Calculated properties

Q: What does HSE06 give for InBiO₄ in Cmmm, No. 65 (+0.75% biaxial strain in the (001) plane)?
A: The calculated band gap is 0.9 eV.

Q: What does r2SCAN+D4 give for Ba₂Zn₂OSe₂F₂ in I4/mmm, No. 139?
A: The volume is 19 Å³ per atom.

Q: What does r²SCAN give for AlB₂ (aluminum diboride) in P6/mmm, No. 191 (-0.5% uniaxial strain along [0001])?
A: The lowest optical phonon at the zone centre (negative if imaginary) is 307.7 cm⁻¹.

Task: estimate the AK13 result for LiYLuF₇ in Amm2, No. 38.
Answer: mean electronic relative permittivity 1.908 and long-wavelength refractive index (mean over directions) 1.381

Q: What does PET-OMAD-S (machine-learned potential) give for YTi₂Ga₄ in I4/mmm, No. 139?
A: The volume is 17 Å³ per atom.
When YTi2Ga4 (I4/mmm) is measured, the volume is 17.65 Å³/atom (diffraction).

Q: What does HSE06 give for CuAuAg4 in C2/m?
A: The elastic Debye temperature is 194.5 K.

Q: What does PBEsol give for Ta₂RhPd in P4/mmm, No. 123?
A: The density is 15.22 g/cm³, the mean distance to the nearest neighbour is 2.771 Å, the lattice constant a is 2.807 Å, the lattice constant c is 7.912 Å and the mean distance from the Pd site to its 12 nearest neighbours is 2.832 Å.

Task: estimate the BLYP result for HfZrPtTe₄S₂ in Cm, No. 8.
Answer: density of states within about 0.4 eV of the Fermi level 0.344 states/eV per atom

Task: estimate the r²SCAN result for LiZn₂InO₄ in I4̄2m, No. 121.
Answer: calculated smallest direct gap 1.538 eV

Task: estimate the r2SCAN+rVV10 result for Si2GeSSe5 in P3m1.
Answer: hole mass (harmonic mean over directions) 0.392 m_e

Task: estimate the r2SCAN+D3(BJ) result for InAlS₂ in Ima2, No. 46.
Answer: mean electronic relative permittivity 7.611 and long-wavelength refractive index (mean over directions) 2.759

Q: What does PET-MAD-S 1.6 (machine-learned potential) give for PtGe (platinum monogermanide) in C2/m, No. 12 (at 2 GPa)?
A: The lowest optical phonon at the zone centre (negative if imaginary) is 56.56 cm⁻¹.